ilmenite ferrous titanate
functional: HSE06 hybrid DFT
bulk modulus: 186 GPa
observed: bulk modulus = 170 GPa (ilmenite)

calomel (dimercury dichloride)
functional: DFT (PBE)
remark: the highest of several in any direction
LO phonon at Γ: 284 cm⁻¹

lithium trihydrogen selenite (Li(H2SeO3)(HSeO3)) (Pc)
functional: HSEsol
calculated least direct gap: 6.04 eV
observed: optical gap = 4.9 eV (single crystal, 298 K, approximate value, optical absorption edge)

Rb2TeI6 (Fm-3m)
functional: HSE06+D3
calculated least direct gap: 2.08 eV

alpha-ditantalum carbide
functional: SCAN
lattice constant a: 3.095 Å
lattice constant c: 4.911 Å
observed: a = 3.106, c = 4.946 Å (293 K, diffraction)

cadmium metasilicate (CdSiO3) (P21/c)
functional: HSE06+D3
lattice constant a: 6.925 Å
lattice constant b: 7.246 Å
lattice constant c: 14.996 Å
cell angle β: 94.82 degrees
observed: a = 6.946, b = 7.256, c = 15.07 Å (on the paper's own axes)

rutile ruthenium oxide
functional: HSE06+D3
formation energy: -1.05 eV/atom
observed: formation enthalpy = -305 kJ/mol

LaNiO2 (P4/mmm)
functional: r2SCAN+rVV10
bulk modulus: 165 GPa